DFT results

AM05 run on AgAl₂InTe₄ (space group No. 82) finished: enthalpy of formation = -0.18 eV per atom
r2SCAN+D3(BJ) run on beta-indium monoselenide, -1% uniaxial strain parallel to [0001] (remark: without LO-TO splitting) finished: top zone-centre optical mode = 228 1/cm [measured: unstrained InSe (P63/mmc): highest zone-centre phonon = 226.7 cm⁻¹ (single crystal, Raman)]